First-principles data

DFT (PBE) predicts that Hf5Zr2N7 (space group C2/m, no. 12) has a computed band gap Eg of 0.00 eV.

DFT (PBE) gives thortveitite (Sc2Si2O7) (space group C2/m) (+1% biaxial strain in the (001) plane) an average volume per atom of 11.9 Å³ per atom. When unstrained Sc2Si2O7 (C2/m) is measured, the volume is 11.47 Å³/atom (diffraction).